## LiAc2OsSe6 (Fm-3m)
HSE06 hybrid DFT results
density of states within about 0.2 eV of the Fermi level: 0.798 states/eV per atom

## oP10-FeB4, biaxial ε_∥ = -3%, (001) plane
r2SCAN meta-GGA results
volume: 6.8 Å³ per atom
expt.: unstrained FeB4 (Pnnm): volume 7.28 Å³/atom (diffraction)

## Sc5In4Ge (P4/mmm), +3% biaxial strain in the (110) plane
r2SCAN meta-GGA results
lattice constant a: 3.218 Å
lattice constant c: 21.65 Å
density: 5.613 g/cm³
mean distance to the nearest neighbour: 3.060 Å
shortest distance from Ge to its first shell of neighbours: 2.875 Å
longest distance from Ge to its first shell of neighbours: 3.218 Å

## Pd2Cd (C2/m)
DFT (PBEsol) results
volume: 15.8 Å³ per atom

## TaRuW2Mo2 (I4/mmm)
r²SCAN+D3(BJ)-ATM results
volume: 15.7 Å³ per atom

## SrInAlF6 (P312)
DFT (PBEsol) results
volume: 17.5 Å³ per atom

## layered perovskite Ca3Ti2O7
r2SCAN meta-GGA results
lattice constant a: 19.46 Å
lattice constant b: 5.415 Å
lattice constant c: 5.453 Å
density: 3.790 g/cm³
mean distance to the nearest neighbour: 2.035 Å
shortest distance from O to its first shell of neighbours: 1.931 Å
expt.: a = 19.528 Å (single crystal, 300 K, synchrotron X-ray scattering, on the paper's own axes), density 3.75 g/cm³ (annealed at 1200 C)

## PtZn7Cd (Fmm2)
r2SCAN meta-GGA results
elastic Debye temperature: 217.8 K

## BaMgAu (P-62m)
SevenNet-0 (machine-learned potential) results
remark: doubtful: it relaxed to a cell whose proportions differ from the given one's by over 8%
shear modulus (Hill average): 8.19 GPa
Young's modulus (Hill average): 22.36 GPa
elastic constant C11: 31.59 GPa
elastic constant C12: 22.12 GPa
elastic constant C13: 26.95 GPa
elastic constant C33: 42.88 GPa

## PbSnO3 (P4/mbm)
r2SCAN meta-GGA results
energy of formation: -1.60 eV per atom

## Tl2LiAgBr2Cl2 (Pmm2)
DFT (PBEsol) results
hole mass (harmonic mean over directions): 0.715 m_e
median energy of the optical transitions: 5.854 eV

## BiI2 (C2/m)
HSE06+D3(BJ) results
computed smallest direct gap: 1.256 eV

## Sc6Bi2SbS3 (C2/m), constrained to the Sc6Bi2SbSe3 lattice
HSE06 hybrid DFT results
computed band gap: 0.00 eV

## TiMnSb (P4/nmm)
RPA@r²SCAN results
energy of formation: -0.36 eV per atom

## Ba2SrBr6 (P-62m)
AM05 results
mean electron mass: 0.52 electron masses

## ZrNb3Os (R3m)
MS-PBEl results
density of states within about 0.2 eV of the Fermi level: 0.891 states/eV per atom